* AuAg₄ intermetallic (Immm, no. 71): optB86b-vdW calculated energy gap 0.00 eV
* MgCdY6In4 (P4/mmm): MS-PBEl (remark: doubtful: it includes the strain energy of another functional's geometry) formation energy per atom -0.49 eV atom⁻¹
* C₇H₇BrO₄ (P1̄, no. 2): rVV10 formation energy per atom -0.57 eV atom⁻¹
* ZrHf₂Se₄Te₂ (Cm, no. 8), under 8 GPa pressure: r2SCAN+D3(BJ) electronic density of states near the Fermi level (within about 0.2 eV) 0.173 states/eV per atom
* H₈Mn₃P₂O₁₂ (P2₁/c, no. 14): r2SCAN+rVV10 (remark: not the ground state) average electron effective mass 0.45 m_0
* Sn₃MgO₄ (tin magnesium oxide) (Amm2, no. 38): DD-r2SCANH calculated lowest direct bandgap 3.416 eV
* AlGa intermetallic (R3̄m, no. 166): MACE-MPA-0 (machine-learned potential) (remark: without LO-TO splitting) highest Γ-point phonon frequency 218 1/cm
* NaRb₂SbO₄ (I4̄, no. 82): HSE06 (remark: doubtful) harmonic mean of the directional hole effective masses 5.317 m_0
* Sc₃IrO₆ (scandium iridium oxide) (R3̄, no. 148), (0001) in-plane biaxial strain of -0.5%: r2SCAN harmonic mean of the directional hole effective masses 2.376 m_0, elastic strain energy 0.478 meV per atom, mean biaxial stress (tension positive) -1.089 GPa
* Nb₆Fe₇ intermetallic (R3̄m, no. 166): HSE06 electronic density of states near the Fermi level (within about 0.4 eV) 0.606 states/eV per atom, DOS spin polarization near EF 26.06 %, maximum local spin moment 2.933 Bohr magnetons
* Ti₃Rh₆SnPb₂ intermetallic (Immm, no. 71): MACE-MPA-0 (machine-learned potential) (remark: without LO-TO splitting) highest Γ-point phonon frequency 225 1/cm
* DyZnSi (dysprosium zinc silicide) (P6̄m2, no. 187): r2SCAN formation energy per atom -0.68 eV atom⁻¹
* CrPt₂In intermetallic (P4/mmm, no. 123), (001) in-plane biaxial strain of +2.4%: LDA total magnetic moment per atom 0.00 Bohr magnetons per atom
* Si₅CSn₄ (R3m, no. 160), under 1.5 GPa pressure: HSE06 calculated energy gap 0.00 eV
* Ag₂ZnSnS₄ (silver zinc tin sulfide) (I4̄2m, no. 121), under 6 GPa pressure: HSE06 cell parameter a 5.330 Å, unit-cell edge length c 12.00 Å, ρ 5.144 g cm⁻³, ⟨dNN⟩ 2.357 Å, minimum first-shell coordination distance d_min of Sn 2.374 Å, longest Sn bond length in the first coordination shell 2.374 Å [experimental value: Ag2ZnSnS4 (pirquitasite, I-4) at ambient pressure: density = 4.822 g/cm³ (calculated from X-ray cell, X-ray diffraction); Ag2ZnSnS4 (pirquitasite, stannite type, I-42m) at ambient pressure: a = 5.786, c = 10.829 Å]
* MnFeGe2 (P4/mmm): LDA total magnetic moment per atom 0.14 Bohr magnetons per atom
* Ta₄ZrTe₁₀ (tantalum zirconium telluride) (R3m, no. 160): rev-vdW-DF2 electronic density of states near the Fermi level (within about 0.4 eV) 0.701 states/eV per atom
* Hg₅Al₂ intermetallic (C2/c, no. 15): PET-OMAD-S (machine-learned potential) (remark: without LO-TO splitting) highest Γ-point phonon frequency 245 1/cm
* Cr₄Ga intermetallic (I4/m, no. 87): PBEsol calculated energy gap 0.00 eV
* C₉H₃BCl₄F₂N₂ (P1̄, no. 2): PET-OMAD-S+D3(BJ) (machine-learned potential) volume per atom 13.3 Å³/atom [experimental value: volume = 13.74 Å³/atom (90 K, diffraction)]
* CH₇N₇O₄ (Pc, no. 7), (001) in-plane biaxial strain of -0.75%: HSE06+D3 calculated lowest direct bandgap 3.889 eV, elastic strain energy 0.195 meV per atom, mean biaxial stress (tension positive) -0.141 GPa
* Pb₅HgS₆ (lead mercury sulfide) (C2/m, no. 12), (001) in-plane biaxial strain of +0.8%: PBEsol average electron effective mass 0.20 m_0
* MoSeTe (Pm), -0.5% biaxial strain in the (001) plane: optB88-vdW electronic density of states near the Fermi level (within about 0.4 eV) 0.324 states/eV per atom
* ZrTaGa4 (P6/mmm): PET-OMat-S (machine-learned potential) formation energy per atom -0.15 eV atom⁻¹